Simulation summary

AlGaAsSb (space group #156) (under biaxial strain of -1.2% in the (0001) plane) was studied in HSE06 hybrid DFT, where its calculated Eg^dir equals 0.993 eV.
Zn6CuZr2 (space group #191) (lattice parameters set to Zr2AgZn6 values) was studied in HSE06 hybrid DFT, where its near-Fermi-level density of states (DOS, window half-width ≈ 0.2 eV) equals 0.518 states/eV per atom.
Within PET-OMat-S (machine-learned potential), PdNaCsH2 (space group #160) (remark: without LO-TO splitting) is found to have a highest optical phonon frequency at Γ of 1821 1/cm.
α-cristobalite GeO2 (space group #92) (+0.75% [100] uniaxial strain) was studied in HISS, where its calculated VBM–CBM gap equals 6.82 eV. In experiments on unstrained GeO2 (rutile, P42/mnm), the band gap is 4.68 eV (10 K, optical absorption).
CdC2N2Se2 (space group #15) was studied in GGA-PBEsol, where its calculated VBM–CBM gap equals 2.26 eV.
InLaS3 (space group #62) was studied in Hartree-Fock, where its calculated VBM–CBM gap equals 8.60 eV.
Within HSE06+D3(BJ), CaMnAs (space group P4/nmm) (remark: doubtful) is found to have a bulk modulus K of 67 GPa.
Within GGA-PBEsol, PtSrGe3 (space group #107) (pressure: 5 GPa) (remark: without LO-TO splitting) is found to have a highest optical phonon frequency at Γ of 252 1/cm.
Within MACE-MPA-0 (machine-learned potential), ZnAl5V2 (space group #65) is found to have a Debye temperature (elastic) of 545.4 K.
Within r2SCAN meta-GGA, SnAg2CdTe4 (space group #121) (lattice parameters set to CuAg2SnTe4 values) (remark: without LO-TO splitting) is found to have a highest optical phonon frequency at Γ of 207 1/cm.
Within HSEsol, VPt4 (space group I4/m) is found to have a calculated VBM–CBM gap of 0.00 eV.
SnMg2GeS6 (space group #146) was studied in SevenNet-l3i5 (machine-learned potential), where its bulk modulus K equals 67 GPa.
Within r2SCAN meta-GGA, Sb2O2Se (space group #139) is found to have a ρ_calc of 6.981 g/cm3, a ⟨dNN⟩ of 2.435 angstrom, a cell length a of 3.777 angstrom, a lattice parameter c of 11.82 angstrom and a mean bond length between the Sb site and its 4 nearest neighbours of 2.247 angstrom.
Within MACE-MPA-0 (machine-learned potential), Hg7S5SeTe (space group #160) (remark: without LO-TO splitting) is found to have a highest optical phonon frequency at Γ of 203 1/cm.
Within GFN1-xTB (tight binding), CSi3 (space group P-3m1) is found to have an atomic volume of 16.3 Å^3/atom.
AlGa2AgY (space group #119) was studied in GGA-PBEsol, where its near-Fermi-level density of states (DOS, window half-width ≈ 0.2 eV) equals 0.209 states/eV per atom, its VRH shear modulus G equals 55.46 GPa, its VRH Young's modulus equals 138.7 GPa, its elastic constant C11 equals 153.0 GPa, its elastic constant C12 equals 53.42 GPa and its elastic constant C13 equals 60.35 GPa.
Within r2SCAN+D3(BJ), ordered Mg0.5Hg1.5La (space group #123) is found to have a near-Fermi-level density of states (DOS, window half-width ≈ 0.2 eV) of 0.707 states/eV per atom.
RhPdFeGe (space group #216) was studied in SevenNet-0 (machine-learned potential), where its formation energy equals -0.32 eV/atom.
Within HSE06 hybrid DFT, CdSe (space group P42/mnm) is found to have a min. optical phonon freq. at Γ (imag. as negative) of 17.63 1/cm.
In3Lu6PN2 (space group #12) was studied in r2SCAN meta-GGA, where its ρ_calc equals 9.655 g/cm3, its ⟨dNN⟩ equals 2.589 angstrom, its cell length a equals 6.122 angstrom, its unit cell dimension b equals 10.61 angstrom, its lattice parameter c equals 7.965 angstrom and its lattice parameter β (conventional cell) equals 104.9 degrees.
Within GGA-PBEsol, Ti4PAsBiSb (space group #10) is found to have an atomic volume of 18.6 Å^3/atom.
Ir2Si (space group #225) was studied in HSEsol, where its atomic volume equals 14.3 Å^3/atom.
Within LAK, alpha-GaN ([1-100]–[11-20] shear strain: +2.25%) is found to have an E_strain of 2.503 meV per atom and a shear stress τ of 2.759 GPa.
K2TlAsCl6 (space group R3) (+0.8% biaxial strain in the (11-20) plane) was studied in rSCAN (remark: doubtful: the cells may differ in a second way, such as a distortion that only some of them made, so their differences needn't come from the stated change), where its calculated Eg^dir equals 2.704 eV.
SnCdSiO5 (space group #15) (uniaxial strain ∥ [001]: -2.4%, transverse dimensions constant) was studied in HSE06 hybrid DFT, where its calculated Eg^dir equals 4.369 eV.
Within PBEsol+DMFT, Rh2Y2Mg (space group #71) (pressure: 6 GPa) is found to have a largest lasting magnetic moment of any d shell in the paramagnetic regime of 0.009 μB, a largest instantaneous d-electron local moment of 1.120 μB and a ratio of the quasiparticle effective mass to the band mass of 1.029.
Within EV93, wurtzite ZnSe (space group #186) (+3% [1-100] uniaxial strain) is found to have a calculated Eg^dir of 1.896 eV. When unstrained ZnSe (hexagonal, P63mc) is measured, the band gap is 2.79 eV.
Within GGA-PBEsol, Zn2TiSi (space group #123) (+2% biaxial strain in (001), no Poisson relaxation) (remark: without LO-TO splitting) is found to have a highest optical phonon frequency at Γ of 307 1/cm.
Within evGW@r2SCAN, ordered CaSe0.8Te0.2 (space group #87) is found to have a calculated VBM–CBM gap of 4.16 eV.
Cu2RhPt (space group #225) was studied in MACE-MPA-0 (machine-learned potential) (remark: without LO-TO splitting), where its highest optical phonon frequency at Γ equals 205 1/cm.
ZnCu2Sc3 (space group #123) (-0.5% [110] uniaxial strain) was studied in GGA-PBEsol, where its min. optical phonon freq. at Γ (imag. as negative) equals 102.9 1/cm.
Within WC, Co2LaB2 (space group #70) (lattice parameters set to YCo2B2 values) is found to have a near-Fermi-level density of states (DOS, window half-width ≈ 0.2 eV) of 0.435 states/eV per atom.